| Crystal | Symmetry | System | Functional | Atomic volume [Å³/atom] | measured |
|---|---|---|---|---|---|
| HgPb5Se6 | C2/m | +0.75% equibiaxial strain in (001) | DFT (r2SCAN) | 29 | - |
| NaInGa4Se8 | P-42m | - | DFT (r2SCAN) | 27 | - |
| Y4HfAu5 | P4/mmm | - | DFT (r2SCAN) | 22 | - |
| VRu3 | P63/mmc | - | DFT (r2SCAN) | 13 | - |
| Fe3As2O8 | P-1 | -2% equibiaxial strain in (001) | hybrid DFT (HSE06) | 13 | - |
| Cd4ZnS5 | I-4m2 | -0.8% biaxial strain in the (001) plane | PET-MAD-S 1.6 (machine-learned potential) | 24 | - |
| NiPtRu2Si4 | Amm2 | - | PET-OMat-S (machine-learned potential) | 13 | - |
| HgB2C8N8 | P-3m1 | at 1.5 GPa | PET-MAD-S 1.6+D3(BJ) (machine-learned potential) | 15 | - |
| MoWAs2Br2 | P3m1 | - | r2SCAN+D3(BJ) | 20 | - |
| L10 NiFe | - | [001] axis strained uniaxially by +1.2% | r2SCAN-L | 11 | unstrained NiFe (P4/mmm): volume = 11.49 Å³/atom (diffraction) |
| Co4EuP3 | P4/mmm | - | hybrid DFT (HSE06) | 14 | - |
| Sr2Ni3Ag4 | Fmmm | - | DFT-PBEsol | 18 | - |
| perovskite cadmium titanium oxide | Pnma | - | DFT (r2SCAN) | 11 | CdTiO3 (Pna21): volume = 11.03 Å³/atom (diffraction) |
| MgCr4Mo | F-43m | - | DFT (LDA) | 13 | - |
| SnNb3O6 | P6_322 | - | DFT (r2SCAN) | 14 | - |
| ZnCdO2 | P3m1 | - | MACE-MPA-0 (machine-learned potential) | 15 | - |
| α-krypton difluoride | - | - | PET-MAD-S 1.6+D3(BJ) (machine-learned potential) | 20 | - |
| Zn3Pd5 | Cmmm | -1.5% equibiaxial strain in (010) | DFT (r2SCAN) | 14 | - |
| Ru5Co4 | I4/mmm | - | PET-MAD-S 1.6 (machine-learned potential) | 12 | - |
| AlInZn3Te6 | R3 | - | DFT (r2SCAN) | 31 | - |
| caesium hexafluorosilicate | Fm-3m | -1% equibiaxial strain in (111) | DFT (r2SCAN) | 19 | unstrained Cs2SiF6 (Fm-3m): volume = 19.52 Å³/atom (diffraction) |
| WNb2Si3C6 | P3m1 | [1-100] axis strained uniaxially by +1% | DFT (r2SCAN) | 12 | - |
| 2H-YCuO2 | P63/mmc | - | DFT-PBEsol | 15 | - |
| Be4CsAs3 | P4/mmm | [001] axis strained uniaxially by -3% | PET-MAD-S 1.6 (machine-learned potential) | 18 | - |